* monoclinic Al8Pd7Ni in Cm: SG4 V/N 14.7 Å^3/atom
* beta-HgS in F-43m, -0.75% biaxial strain in the (001) plane: MS1 calculated band gap Eg 0.00 eV; vs experiment: HgS (F-43m): optical gap = 0.54 eV (film, absorption edge from transmission and reflection)
* tetragonal Pd6MnSc in P4/mmm: PBEsol electronic density of states near the Fermi level (within about 0.2 eV) 0.868 states/eV per atom, spin polarisation near the Fermi level 1.29 %, maximum site-projected spin moment 3.806 μ_B, E_MCA (positive: easy axis, negative: easy plane) -0.009 meV atom⁻¹, E_MCA/V (easy axis positive) -0.102 MJ/m³, orbital part of the moment on the most strongly magnetic element 0.009 μ_B
* tetragonal Ag3CuTi4Zr4 in I4mm: SOGGA electronic density of states near the Fermi level (within about 0.4 eV) 0.918 states/eV per atom
* Ca2NdRuO6 in Fm-3m: PBEsol (remark: doubtful) lowest zone-center optical phonon frequency (negative if imaginary) -217.4 1/cm
* LaTa2Ge2 in I4/mmm, -0.75% biaxial strain in the (100) plane: r²SCAN electronic density of states near the Fermi level (within about 0.2 eV) 0.297 states/eV per atom, total energy per atom referenced to zero strain 1.158 meV atom⁻¹, ⟨σ∥⟩ (tension positive) -1.067 GPa
* rhombohedral Au3La3AsP2H3 in R3: r²SCAN electron effective mass 0.22 m0
* Cd2Mg6S5Te3 in P3m1: HSE06 calculated Eg^dir 1.374 eV
* trigonal Nb2Sn2PtS10 in P-3m1: PBEsol+DMFT long-time d-shell moment in the paramagnet (maximum over sites) 0.241 μ_B, largest instantaneous d-shell moment m_inst 1.687 μ_B, quasiparticle mass enhancement 1.173
* Cu2HgGeSeS2Te in Cm: HSE06 calculated Eg^dir 0.769 eV
* orthorhombic Cu3PSe4 in Pmn2_1, +2% [100] uniaxial strain: evGW0@r2SCAN (remark: doubtful: the result may owe much to the strain of another method's geometry) calculated Eg^dir 0.647 eV; vs experiment: unstrained Cu3PSe4 (Pmn21): band gap = 1.35 eV (optical band gap)
* tetragonal Co4EuP3 in P4/mmm, in the unit cell of EuCu4P3: PBEsol B0 69 GPa
* orthorhombic ThNa2F6 in Immm: HSE06 calculated band gap Eg 8.81 eV
* ω-Ti, shear strain of +2.4% between the [11-20] and [1-100] directions: LDA electronic density of states near the Fermi level (within about 0.2 eV) 1.012 states/eV per atom, Fermi velocity averaged over the Fermi surface 2.359 10⁵ m/s, total energy per atom referenced to zero strain 1.619 meV atom⁻¹, shear stress component 1.383 GPa
* monoclinic Nb2Zr2Ge3 in C2/m, +2.25% biaxial strain parallel to (001): HSE06 calculated band gap Eg 0.00 eV
* triclinic C4H9NO2Se in P-1, -1% [010] uniaxial strain: rVV10 (remark: doubtful) orientationally averaged effective hole mass (harmonic average) 2.443 m0
* tetragonal CdMg3Ba4 in P4/mmm: r²SCAN heat of formation -0.13 eV/atom
* trigonal Zn2Ag2Cd3P4 in P-3m1: v2-sregTM electronic density of states near the Fermi level (within about 0.4 eV) 0.224 states/eV per atom
* orthorhombic Al6NiRu3 in Amm2: LDA (remark: doubtful: it includes the strain energy of another functional's geometry) heat of formation -0.63 eV/atom
* monoclinic HgCd4S4Te in Cm, +0.8% biaxial strain parallel to (001): PBEsol V/N 26.7 Å^3/atom
* hexagonal Os2Pu in P6_3/mmc, shear strain of +2.25% between the [1-100] and [11-20] directions: PET-OMat-S (machine-learned potential) total energy per atom referenced to zero strain 1.219 meV atom⁻¹, shear stress component 0.959 GPa
* tetragonal Pd3MnFe4 in P4/mmm: PET-OMat-S (machine-learned potential) Voigt–Reuss–Hill shear modulus 106.9 GPa, isotropic Young's modulus in the Voigt–Reuss–Hill (VRH) scheme 265.9 GPa, elastic modulus C11 379.6 GPa, elastic modulus C12 72.35 GPa, elastic modulus C13 107.1 GPa, elastic modulus C33 243.8 GPa
* monoclinic ZnAg2SiSe2Te2 in C2, -2% [100] uniaxial strain: r²SCAN V/N 26.7 Å^3/atom
* infinite-layer YNiO2 in P4/mmm: HISS calculated band gap Eg 0.00 eV
* monoclinic Ni8SbP2 in C2/m: PBEsol+DMFT long-time d-shell moment in the paramagnet (maximum over sites) 0.059 μ_B, largest instantaneous d-shell moment m_inst 0.982 μ_B, quasiparticle mass enhancement 1.338
* La2NiLiGe4 in Amm2: SevenNet-0 (machine-learned potential) heat of formation -0.73 eV/atom
* LiTiPtGa in F-43m: LDA V/N 13.5 Å^3/atom
* trigonal FeRuSrO6 in P-31c, (0001) in-plane biaxial strain of -4.5%, no out-of-plane cell relaxation: HSE06 calculated band gap Eg 1.78 eV
* trigonal Sn2VHfS8 in P3m1: mBEEF electronic density of states near the Fermi level (within about 0.4 eV) 0.183 states/eV per atom, spin polarisation near the Fermi level 87.74 %, maximum site-projected spin moment 1.440 μ_B
* tetragonal Ga2Ca3O6 in I4/mmm: MACE-MPA-0 (machine-learned potential) heat of formation -2.57 eV/atom
* tetragonal Ga2Ir2Mg in P4/mbm: WC electronic density of states near the Fermi level (within about 0.2 eV) 0.251 states/eV per atom
* Mn7Co in R-3m: HISS V/N 17.4 Å^3/atom